First-principles data

Crystal, Symmetry, System, lab value, Theory, Remark, Result
In3AuO6, P-1, -, -, DFT (PBEsol), -, transverse elastic wave velocity in the polycrystal 2.580 km s⁻¹; Debye temperature ΘD from the average sound velocity 373.2 K
KRbS, P4/nmm, -, -, SevenNet-0+D3(BJ) (machine-learned potential), without LO-TO splitting, highest optical phonon frequency at Γ 181 cm^-1
Ta3Mn, Cmmm, -, -, HSE06 hybrid DFT, -, lowest ω_opt(Γ) (< 0 if imaginary) 77.99 cm^-1
HgPbSeTe, P3m1, cell parameters taken from CdHgSeTe, -, r2SCAN meta-GGA, "doubtful: a control may not isolate what it is meant to, or may not be quite as described; without LO-TO splitting", highest optical phonon frequency at Γ 174 cm^-1
epsilon-tricobalt nitride, -, -, -, HISS, doubtful: the cell isn't fully relaxed, average DOS within approximately ±0.2 eV of the Fermi level 0.262 states/eV per atom; spin polarization ratio near the Fermi energy -35.08 %; maximum local spin moment 2.180 Bohr magnetons
In2AlN2As, P3m1, -, -, r2SCAN meta-GGA, -, a 3.649 angstrom; c 18.19 angstrom; ρ 5.690 g/cc; mean nearest-neighbour distance 2.117 angstrom
AgPtW₂, Amm2, -, -, DFT (PBEsol), -, "average DOS within approximately ±0.2 eV of the Fermi level 0.823 states/eV per atom; Voigt–Reuss–Hill shear modulus 89.02 GPa; Hill Young's modulus EH 239.3 GPa; Poisson's ratio from the Hill-averaged bulk and shear moduli 0.344; speed of sound (longitudinal, polycrystalline) 4.572 km s⁻¹; transverse elastic wave velocity in the polycrystal 2.228 km s⁻¹"
Ge₁₁Pb₃, R3m, -, -, AM05, -, average DOS within approximately ±0.4 eV of the Fermi level 0.128 states/eV per atom
GaInSSe₂, Cc, -, -, DFT (PBEsol), -, formation energy from the elements -0.55 eV per atom
L12 CrPt₃, Pm-3m, -, volume 14.52 Å³/atom (diffraction), DFT-LDA, -, mean atomic volume 14.1 A^3/atom
CuLa₂Si, Pmmm, -, -, MACE-MPA-0 (machine-learned potential), doubtful: it relaxed to a cell whose proportions differ from the given one's by over 8%, "Voigt–Reuss–Hill shear modulus 7.44 GPa; Hill Young's modulus EH 21.19 GPa; Poisson's ratio from the Hill-averaged bulk and shear moduli 0.425; speed of sound (longitudinal, polycrystalline) 3.040 km s⁻¹; transverse elastic wave velocity in the polycrystal 1.100 km s⁻¹; Debye temperature ΘD from the average sound velocity 127.3 K"
MoZr₃, P4/nmm, -, -, MACE-MPA-0 (machine-learned potential), -, mean atomic volume 21.1 A^3/atom
Ba₂S₂Se₂Si, P2₁/m, -, -, r2SCAN meta-GGA, -, a 6.928 angstrom; unit-cell parameter b 6.849 angstrom; c 9.051 angstrom; ρ 4.282 g/cc; mean nearest-neighbour distance 2.475 angstrom; angle between the a and c axes of the conventional cell 108.6 °
AlN (aluminum nitride), Fm-3m, under an applied pressure of 10 GPa, AlN (P63mc) at ambient pressure: volume 10.43 Å³/atom (diffraction), MEAM (force field), -, mean atomic volume 8.3 A^3/atom
AlInN₂, P3m1, +0.8% strain applied along the [1-100] axis, -, r2SCAN meta-GGA, -, mean atomic volume 13.0 A^3/atom
BaS₄Sr₃, P4/mmm, -, -, MACE-MPA-0+D3(BJ) (machine-learned potential), -, mean atomic volume 28.5 A^3/atom